DFT results

[r²SCAN] W2O3(PO4)2 [Pnma]: average electron effective mass = 2.90 m₀
[r²SCAN] BrCs4O12 [#204]: N_V (300 K) = 1.2e+20 per cm³, energy separation to the next valence band of the same spin = 0.00 eV, magnitude of the VBM offset between spin channels = 0.43 eV
[r²SCAN] YPd2Sn [P21/m]: volume per atom = 19.6 A^3/atom [expt.: YPd2Sn (Fm-3m): volume 18.96 Å³/atom (diffraction)]
[HSE06] Fe3Mg2Mo5O30Sr10 [#2]: largest sphere-integrated Fe moment magnitude = 3.99 Bohr magnetons, largest sphere-integrated Mo moment magnitude = 0.45 Bohr magnetons, largest sphere-integrated O moment magnitude = 0.14 Bohr magnetons
[r²SCAN] GeSbSc2 [#63]: Fermi-level DOS projected onto Sc 3d orbitals (per eV per Sc atom) = 0.47, Fermi-level DOS projected onto Ge 4s orbitals (per eV per Ge atom) = 0.004, Fermi-level DOS projected onto Ge 4p orbitals (per eV per Ge atom) = 0.25, Fermi-level DOS projected onto Sb 5s orbitals (per eV per Sb atom) = 0.001, Fermi-level DOS projected onto Sb 5p orbitals (per eV per Sb atom) = 0.078
[r²SCAN] Ag3Al4 [#44]: Fermi-level DOS projected onto Ag 4d orbitals (per eV per Ag atom) = 0.069, Fermi-level DOS projected onto Al 3p orbitals (per eV per Al atom) = 0.30
[r2SCAN+rVV10] BaAg8Te6 [R-3]: nearest-neighbour Ag–Te distance = 2.75 Å, nearest-neighbour Ba–Te distance = 3.43 Å
[HSE06] Ba3O9PbSn2 [#164]: computed energy band gap = 1.33 eV
[r²SCAN] CoGa2NiY [#119]: Ni-site V_zz = 0.29 ×10²¹ V/m², Ni-site field-gradient asymmetry parameter = 0.85, Ni quadrupolar coupling constant C_Q (absolute value) = 1.13 MHz, maximum nickel nuclear quadrupole resonance (NQR) frequency = 0.631 MHz, Ga-site V_zz = 4.26 ×10²¹ V/m², Ga-site field-gradient asymmetry parameter = 0.20
[r²SCAN] ordered Sr0.5Ca0.5InBr3 [#146]: non-SOC r2SCAN band gap = 3.76 eV
[r2SCAN+rVV10] Cl5Cs2IrO [#63]: m*_DOS (electrons) = 21 m₀, electron effective density of states (Nc) at 300 K = 2.5e+21 per cm³, ΔE to next CB (same spin) = 0.00 eV, m_h = 17 m₀, hole DOS mass m_dh = 13 m₀, N_V (300 K) = 1.2e+21 per cm³
[r²SCAN] Pd2AgAu8 [C2/m]: elastic tensor component C11 = 205 GPa, elastic tensor component C12 = 140 GPa, elastic tensor component C13 = 120 GPa, elastic tensor component C22 = 181 GPa, elastic tensor component C23 = 139 GPa, elastic tensor component C33 = 203 GPa
[r²SCAN] Ca2Cu4GeAs3 [P-4m2]: formation energy from the elements = -0.56 eV/atom
[r²SCAN] CsF6TcTl [#102]: Cs-site V_zz = 5.33 ×10²¹ V/m², Cs-site field-gradient asymmetry parameter = 0.42, Cs quadrupolar coupling constant C_Q (absolute value) = 0.442 MHz, maximum cesium nuclear quadrupole resonance (NQR) frequency = 0.093 MHz, Tl-site V_zz = 3.43 ×10²¹ V/m², Tl-site field-gradient asymmetry parameter = 0.98
[r2SCAN shifted to the HSE06 gap] Ca3Fe3N5 [P-1]: refractive index in the long-wavelength limit = 2.82, electronic part of the relative permittivity (ε_el) = 7.95, n at 589 nm = 3.40, optical birefringence (λ → ∞) = 0.268, refractive-index anisotropy at 589 nm = 0.457, optical absorption edge at 1 μm⁻¹ (direct transitions only) = 2.16 eV
[HSE06] AcFeO3 [#74]: largest sphere-integrated Fe moment magnitude = 3.97 Bohr magnetons